Simulation summary

formula; symmetry; case; lab value; method; remark; result
rhombohedral Al2NP; R3m, No. 160; +1% uniaxial strain along [1-100]; -; PBEsol; without LO-TO splitting; highest zone-center phonon frequency 639 cm-1
orthorhombic MgSiN2; -; +2% uniaxial strain along [100]; "MgSiN2 (Pna21): a = 5.271, b = 6.469, c = 4.984 Å (10 K, time-of-flight neutron powder diffraction, on the paper's own axes); unstrained MgSiN2 (Pna21): density = 3140 kg/m³ (ceramic, 300 K)"; PBE; -; "lattice constant a 5.415 Å; lattice constant b 6.441 Å; lattice constant c 5.018 Å; density 3.051 g/cm³; mean distance to the nearest neighbour 1.839 Å; shortest distance from N to its first shell of neighbours 1.745 Å"
t-ZrO2; -; -1.2% uniaxial strain along [001]; -; PBEsol; -; "energy relative to the unstrained cell 1.737 meV/atom; uniaxial stress, positive in tension -3.791 GPa"
hexagonal SiP2O7; P6_3/m, No. 176; +2% biaxial strain in the (0001) plane; -; HSE06@PBE; -; theoretical band gap 7.95 eV
tetragonal NaCsSe (sodium cesium selenide); P4/nmm, No. 129; -; -; B3LYP; -; theoretical smallest direct gap 2.832 eV
orthorhombic Sm3Cr2P3 (samarium chromium phosphide); Cmcm, No. 63; -; -; PBE; -; volume 19.5 Å³/atom
3C-SiC; F-43m; +3% biaxial strain in the (001) plane; unstrained SiC (3C, F-43m): smallest direct gap = 6.0 eV (298 K); GW (G0W0 from PBE); -; theoretical smallest direct gap 5.456 eV
Ca3Fe4Ge4; I-42m; -; -; PBE; -; largest spin moment on one atom 1.670 μB
orthorhombic tridymite (SiO2); C222_1, No. 20; +1.2% uniaxial strain along [100]; unstrained SiO2 (P42/mnm): optical gap = 8.75 eV (single crystal, 290 K, optical absorption threshold); HSE06@PBE; -; theoretical smallest direct gap 7.324 eV
orthorhombic Hf-Zr-V compound Hf2ZrV; Imm2, No. 44; -; -; PBEsol; doubtful: it includes the strain energy of another functional's geometry; formation energy 0.11 eV/atom
Mg2SiO4; I4/mmm; -; Mg2SiO4 (forsterite, Pnma): band gap = 7.8 eV; HSE06@PBE; -; theoretical smallest direct gap 6.005 eV
rock-salt CdTe; Fm-3m, No. 225; on the lattice of HgTe; unstrained CdTe (phase not stated): band gap = 1.5 eV (rounded value); HSE06; -; theoretical band gap 0.00 eV
InTe (indium telluride); -; nanosheet; -; HSE06@PBE; -; theoretical smallest direct gap 2.343 eV
orthorhombic Co-Ni-Cu compound Co2NiCu2; Imm2, No. 44; -; -; MACE-MPA-0 (machine-learned potential); -; lowest optical phonon at the zone centre (negative if imaginary) 105.9 cm⁻¹
tetragonal Sr3MgO4 (strontium magnesium oxide); P4/mmm, No. 123; -; -; r2SCAN; -; formation energy -2.79 eV/atom
orthorhombic PbCaTi2O6 (lead calcium titanium oxide); Pmm2, No. 25; -; -; r2SCAN; doubtful; mean electron effective mass 0.90 m_e
Li3Ni3AgO8; R-3m; +1% biaxial strain in the (0001) plane; -; PBEsol; -; "spin polarisation near the Fermi level 46.46 %; largest spin moment on one atom 0.576 μB; energy relative to the unstrained cell 1.537 meV/atom; mean in-plane stress, positive in tension 2.840 GPa"
cubic Cs2LiLaF6 (cesium lithium lanthanum fluoride); Fm-3m, No. 225; -; -; r2SCAN; doubtful; hole mass (harmonic mean over directions) 3.300 m_e
CaLaAuSi3; Amm2; -2.25% biaxial strain in the (001) plane, other dimensions held; -; LDA; -; mean in-plane stress, positive in tension -4.657 GPa
ZrSi5N8; R-3m; -; -; PBEsol; -; "hole mass (harmonic mean over directions) 0.630 m_e; shear modulus (Hill average) 182.5 GPa; Young's modulus (Hill average) 443.8 GPa; elastic constant C11 540.5 GPa; elastic constant C12 140.5 GPa"
orthorhombic GeSnO3; Amm2, No. 38; -; -; r2SCAN; -; hole mass (harmonic mean over directions) 1.642 m_e
monoclinic Ti2HfMoC4 (titanium hafnium molybdenum carbide); P2/m, No. 10; -; -; PET-OMat-S (machine-learned potential); -; bulk modulus 265 GPa
cubic NbRbO3; -; -; -; vdW-DF-C09; -; mean electron effective mass 0.37 m_e
R8 Si; R-3, No. 148; -; -; PBE; -; elastic constant C44 61.37 GPa
trigonal TiO2 (titanium oxide); P3_221, No. 154; -0.8% uniaxial strain along [1-100]; unstrained TiO2 (phase not stated): band gap = 3.2 eV (pure); r2SCAN; -; theoretical band gap 3.88 eV
wurtzite ZnO; -; -; shear modulus = 45.5 GPa (single crystal, 298 K), Young's modulus = 124 GPa (wurtzite), C11 = 209 GPa (bulk), C12 = 117.7 GPa (300 K), C13 = 106.1 GPa (300 K); PBEsol; -; "shear modulus (Hill average) 40.72 GPa; Young's modulus (Hill average) 111.7 GPa; elastic constant C11 204.4 GPa; elastic constant C12 124.1 GPa; elastic constant C13 110.2 GPa"
rhombohedral NaLiTa2O6 (sodium lithium tantalum oxide); R3, No. 146; -; -; PBEsol; -; "lattice constant a 5.345 Å; lattice constant c 13.74 Å; density 7.150 g/cm³; mean distance to the nearest neighbour 1.992 Å"
ferrite (Fe); -; -; volume = 11.73 Å³/atom (diffraction); LDA; -; volume 10.4 Å³/atom
luberoite (Pt5Se4); -; -; formation enthalpy = -58 kcal/mol (298 K); PET-OMAD-S (machine-learned potential); -; formation energy -0.32 eV/atom
trigonal Mg5ZnO6 (magnesium zinc oxide); P31m, No. 157; +1% biaxial strain in the (10-10) plane; -; PBEsol; -; volume 12.0 Å³/atom
rhombohedral TiCrCN; R3m, No. 160; -1% biaxial strain in the (0001) plane; -; WC; not the ground state; net magnetic moment 0.31 μB/atom
orthorhombic CuZnAlAs2 (copper zinc aluminum arsenide); Pmmm, No. 47; -; -; PBE+D3(BJ); -; density of states at the Fermi level 0.472 states/eV per atom